First-principles data

Formula & Symmetry & System & Theory & Remark & Result & experimental value \\
\hline
pyrite-type lead(IV) oxide & - & - & PBEsol+D3(BJ) & doubtful: it includes the strain energy of another functional's geometry & ΔE$_f$ -0.9 eV/atom & PbO2 (P42/mnm): formation enthalpy = -0.955 eV/atom (298 K) \\
Cs2TaF2Br4 & C2/m & neutral F vacancy, 36-atom cell & r2SCAN & - & average outward displacement of the defect's nearest neighbors 0.605 Å; maximum change in position of a host atom 0.609 Å & - \\
silicon ditelluride & - & free-standing 2D crystal & PBEsol & doubtful: it relaxed to a cell whose proportions differ from the given one's by over 8% & IP 5.0 eV & - \\
ZrSSe (010) surface & No. 62 & t$_{film}$ = 7.7 Å & r2SCAN & - & surface formation energy 0.7 J/m² & - \\
ordered Sr$_{0.5}$Ca$_{0.5}$O$_2$ (010) surface & No. 12 & t$_{film}$ = 4.7 Å & PBEsol & - & calculated direct band gap 2.475 eV & - \\
Sc2Ir6B & Fm-3m & Y substituting for Sc, 1 in 8 & optB88-vdW & doubtful & DOS near E$_F$ (about ±0.4 eV) 0.471 states/eV per atom & - \\
BaSrMn$_2$O$_5$ & No. 123 & Ti$_{Mn}$, 1 in every 8 substituted & PBEsol & not the ground state & DOS near E$_F$ (about ±0.4 eV) 0.240 states/eV per atom; electron spin polarization in an energy window around E$_F$ 26.26 %; total magnetization of the cell 27.96 μB; maximum spin magnetic moment on a single atom 3.357 μB & - \\
Sc$_{12}$Ga$_2$AlZn & No. 44 & - & r2SCAN & - & mean Zn–neighbor distance (12 nearest neighbors) 3.095 Å & - \\
Sr$_2$ScAu$_4$Ga$_3$ & No. 115 & Sc$_{Ga}^{0}$ (4-fold site), 30-atom simulation cell & r2SCAN & - & DOS near E$_F$ (about ±0.4 eV) 0.573 states/eV per atom & - \\
ordered Sc$_{0.2}$Al$_{0.8}$N & No. 71 & - & r2SCAN+rVV10 & - & direction-averaged hole mass m$_h$ (harmonic mean) 0.502 m_0 & - \\
Ta$_3$Ni$_2$ & No. 139 & V$_{Ta}^{0}$ (13-fold site), 25-atom simulation cell & r2SCAN & - & average outward displacement of the defect's nearest neighbors -0.086 Å; maximum change in position of a host atom 0.246 Å & - \\
PtNi$_3$ & No. 65 & H$_{i}^{0}$, 32-atom simulation cell & r2SCAN+rVV10 & - & DOS near E$_F$ (about ±0.4 eV) 1.101 states/eV per atom; electron spin polarization in an energy window around E$_F$ -72.79 %; total magnetization of the cell 21.55 μB; maximum spin magnetic moment on a single atom 0.876 μB & - \\
sodium hexachloromolybdate(III) & No. 163 & V$_{Na}^{0}$ (site 2 of 2), 40-atom simulation cell & r2SCAN & - & total magnetization of the cell 11 μB; maximum spin magnetic moment on a single atom 2.286 μB & - \\
calcium iridate & No. 148 & - & PBEsol & - & total magnetic moment per atom 0.1 Bohr magnetons per atom & CaIrO3 (Cmcm): saturation moment per atom = 0.008 μB (polycrystal, 5 K, SQUID magnetometry) \\
La$_2$Ir$_2$Cu (100) surface & No. 71 & t$_{film}$ = 8.6 Å & HSE06 & - & vacuum work function 2.9 eV & - \\
Pb$_3$Hf$_2$TiO$_9$ & No. 156 & Nb$_{Hf}$ (site 1 of 2), 1 in every 4 substituted & TM & doubtful: the moment doesn't fit the electron count, so bands are partly filled on this k-mesh & total magnetization of the cell 0.500 μB; maximum spin magnetic moment on a single atom 0.237 μB & - \\
ordered Sr$_{0.8}$Ca$_{0.2}$S (100) surface & No. 139 & t$_{film}$ = 6.3 Å & mBEEF & doubtful: it includes the strain energy of another functional's geometry & surface formation energy 1.0 J/m² & - \\
La$_5$Rh$_2$Ge & No. 69 & La$_{Rh}^{0}$, 32-atom simulation cell & PBEsol & - & DOS near E$_F$ (about ±0.4 eV) 0.989 states/eV per atom & - \\
MnFe2Pt & I4/mmm & - & PBEsol & not the ground state & DOS near E$_F$ (about ±0.2 eV) 0.919 states/eV per atom; Fermi velocity averaged over the Fermi surface 3.138 10⁵ m/s; electron spin polarization in an energy window around E$_F$ 0.15 %; C$_{11}$ 214.7 GPa; C$_{12}$ 225.3 GPa; C$_{13}$ 117.8 GPa & - \\
Sc$_3$In$_3$Ga$_2$N$_8$ & No. 12 & P$_{N}$ (site 5 of 5), 1 in every 24 substituted & r2SCAN & - & length of lattice vector a 10.10 Å; unit cell dimension b 4.586 Å; lattice parameter c 9.051 Å; doped-site bond distance d$_{avg}$, averaged over the 6 nearest neighbours 2.446 Å; atomic volume change ΔΩ/Ω$_0$ 2.787 % & - \\
Zr$_5$In$_3$ (110) surface & No. 69 & t$_{film}$ = 5.1 Å & r2SCAN & - & vacuum work function 4.2 eV & - \\
Pt$_2$B & No. 194 & Li$_{Pt}$, 6.25% Li-doped & r2SCAN+SOC & - & DOS near E$_F$ (about ±0.4 eV) 0.427 states/eV per atom & - \\
Ir2InGa & P4/mmm & (110) surface, 12.6 Å film & LDA & - & vacuum work function 5.1 eV & - \\
zinc-blende mercuric telluride & - & Co$_{Hg}$, 1 in every 16 substituted & r2SCAN & - & total magnetization of the cell 2.926 μB; maximum spin magnetic moment on a single atom 2.331 μB & - \\
Sb$_4$AsTe$_7$ & No. 164 & Ge$_{As}$, 1 in every 4 substituted & rVV10 & doubtful & DOS near E$_F$ (about ±0.4 eV) 0.352 states/eV per atom & - \\
Co$_5$Ag$_3$ & No. 1 & Cd$_{Ag}$ (next to 6 Ag and 6 Co), 1 in every 12 substituted & optPBE-vdW & - & DOS near E$_F$ (about ±0.4 eV) 1.111 states/eV per atom; electron spin polarization in an energy window around E$_F$ -71.49 %; total magnetization of the cell 32.41 μB; maximum spin magnetic moment on a single atom 1.681 μB & - \\
VPt$_3$ & - & (001) thin film, t$_{film}$ ≈ 9 Å, surface ∥ parent {0001}_hex, Rh replacing the outermost Pt & PBEsol & - & vacuum work function 5.2 eV & - \\
Mg$_2$RhIn$_3$ & No. 51 & Mg$_{Rh}^{0}$, 24 atoms per supercell, pure elements as reference & r2SCAN & doubtful & E$_{form}$ 2.2 eV & - \\
tetragonal CsAgCl$_2$ & - & V$_{Ag}^{0}$, 32 atoms per supercell, pure elements as reference & SevenNet-l3i5 (machine-learned potential) & - & E$_{form}$ 0.3 eV & - \\
La$_4$AgAl (110) surface & No. 123 & t$_{film}$ = 5.4 Å & r2SCAN & - & surface formation energy 0.7 J/m² & - \\
Zr$_3$Ti$_2$Pt$_3$ & No. 193 & V$_{Ti}^{0}$, 32 atoms per supercell, pure elements as reference & r2SCAN & - & E$_{form}$ 2.2 eV & - \\
Gd2Ge2O7 & P1 & Sn substituting for Ge (site 4 of 4), 1 in 8 & r2SCAN & - & substitution energy 1.3 eV & - \\